Task: estimate the r²SCAN result for MgBa3O4 (R-3c).
Answer: effective mass of electrons 0.54 m₀

Task: estimate the HSE06 result for InAuZr (F-43m) ((111) in-plane biaxial strain of -2.25%).
Answer: theoretical Eg^dir 0.749 eV

Task: estimate the PBEsol result for Zn3CdMg2O6 (P3m1) ((10-10) in-plane biaxial strain of +0.8%).
Answer: frequency of the lowest Γ-point optical mode (negative values denote imaginary frequencies) 58.68 cm⁻¹

Q: What does r²SCAN give for BaZnOTe (P63mc)?
A: The hole effective mass (harmonic mean over directions) is 0.367 m₀.

Task: estimate the r²SCAN result for NiAs-type SnIr (+1.5% biaxial strain parallel to (11-20), zero out-of-plane strain).
Answer: avg. NN distance rNN 2.725 Å, shortest Ir–neighbor distance in the first coordination shell 2.725 Å and distance from iridium to the furthest atom in its first coordination sphere 2.857 Å

Q: What does r²SCAN give for 2H-zinc(II) sulfide (+4.5% shear deformation between [1-100] and [0001]) (remark: without LO-TO splitting)?
A: The highest phonon wavenumber at q = 0 (without LO–TO splitting) is 339 cm⁻¹.
Measurements on unstrained ZnS (F-43m) find a highest zone-centre phonon of 277.5 cm⁻¹ (16 K, Raman scattering).

Q: What does HSE06 give for NbZrLaO6 (P312)?
A: The theoretical band gap is 5.31 eV.

Task: estimate the r²SCAN result for Ba2MgCdZn2Se6 (C2/m) (+0.8% biaxial strain in the (010) plane).
Answer: frequency of the lowest Γ-point optical mode (negative values denote imaginary frequencies) 39.07 cm⁻¹, mean clamped-ion dielectric constant 5.968 and n_avg (long-wavelength limit, mean over directions) 2.443

Q: What does HSE06 give for In2YbSb2 (P-3m1)?
A: The E_form is -0.31 eV per atom.

Q: What does PBE0 give for zinc-blende MgSe (F-43m) (-2.25% biaxial strain in the (110) plane)?
A: The theoretical band gap is 4.26 eV.
When unstrained MgSe (zinc blende, F-43m) is measured, the band gap is 4.05 eV (300 K).

Task: estimate the PBEsol result for HgCd4S4Se (R3m).
Answer: E_form -0.54 eV per atom

Task: estimate the PBEsol result for InGa2Al2P5 (Imm2).
Answer: frequency of the lowest Γ-point optical mode (negative values denote imaginary frequencies) 62.94 cm⁻¹, mean clamped-ion dielectric constant 9.735, average lattice thermal conductivity at 300 K 28.13 W/(m K), isotropic average of the lattice thermal conductivity tensor at 300 K in the absence of isotopic disorder 28.68 W/(m K) and n_avg (long-wavelength limit, mean over directions) 3.120

Task: estimate the PBEsol result for MgAgCl3 (P-31m) (+1.2% biaxial strain in the (11-20) plane).
Answer: ε(0) 6.7

Q: What does r²SCAN+rVV10 give for ZrRu2TaN4 (P2/m)?
A: The N(E) within ~0.2 eV of EF is 0.362 states/eV per atom.

Q: What does PBEsol give for PdPtFeNb (I-4m2) (lattice fixed to that of VFePtPd)?
A: The N(E) within ~0.2 eV of EF is 0.999 states/eV per atom, the average electron speed at the Fermi level is 2.782 10⁵ m/s, the degree of spin polarisation around EF is -59.60 % and the highest spin moment of any atom is 1.878 μ_B.

Q: What does LDA+SOC give for AlTe (aluminium monotelluride) (Fm-3m) (uniaxial strain ε = +0.75% along [001])?
A: The N(E) within ~0.2 eV of EF is 0.454 states/eV per atom and the average electron speed at the Fermi level is 9.607 10⁵ m/s.

Q: What does PET-OMat-S (machine-learned potential) give for GaFe3Si2 (P6/mmm) ((0001) in-plane biaxial strain of -1.6%)?
A: The mean atomic volume is 13.2 Å3/atom.

Q: What does LDA give for Ni5Mn (P-6m2)?
A: The net magnetic moment μ is 0.39 μB/atom.

Task: estimate the PET-OMAD-S (machine-learned potential) result for Pt2Ru (P-3m1).
Answer: E_form 0.04 eV per atom

Task: estimate the PBEsol result for SrLu2O4 (Fd-3m).
Answer: mean atomic volume 15.6 Å3/atom

Q: What does PBEsol give for Ru2VSi (Fm-3m) (at a pressure of 7.5 GPa) (remark: not the ground state)?
A: The mean atomic volume is 12.3 Å3/atom.

Task: estimate the PET-OMat-S (machine-learned potential) result for RuSi2Al6 (P-62m).
Answer: frequency of the lowest Γ-point optical mode (negative values denote imaginary frequencies) 104.9 cm⁻¹

Task: estimate the PBEsol+SOC result for Ru2TiY (P4/mmm).
Answer: N(E) within ~0.2 eV of EF 0.512 states/eV per atom

Q: What does PBEsol give for NbHf3C2N2 (Cmmm)?
A: The θD^el is 581.6 K.